First-principles data

Formula	Space group	Case	Functional	Incompressibility [GPa]	experiment
CaCd4La	F-43m	-	PET-MAD-S 1.6 (machine-learned potential)	55	-
Si7 Sn1	P4̄m2	lattice parameters set to GeSi₇ values	GGA-PBEsol	107	-
Bi1 Li1 O1 S1	P4/nmm	-	vdW-DF-cx	72	-
Au4 P4 Pb1 Sn1	Amm2	-	PET-OMat-S (machine-learned potential)	79	-
Al1 In2 P3	P3m1	-	GFN1-xTB (tight binding)	68	-
C2 In2 K1 Tl1	P6̄m2	-	PET-MAD-S 1.6 (machine-learned potential)	49	-
Cu6 Sb1 Sn1	Pmm2	-	PET-OMAD-S (machine-learned potential)	108	-
As2 In4 P1 Sb1	R3m	-	PET-MAD-S 1.6 (machine-learned potential)	54	-
W6CoPt	P4/mmm	-	MACE-MPA-0 (machine-learned potential)	262	-
hexagonal gallium monotelluride	-	-	DFT-LDA	33	GaTe (C2/m): bulk modulus = 36.1 GPa (high-pressure diffraction)
Ga4 N3 P1	P4̄3m	-	SevenNet-0 (machine-learned potential)	89	-
Hg2 S3 Se1 Zn2	P3m1	-	PET-OMat-S (machine-learned potential)	53	-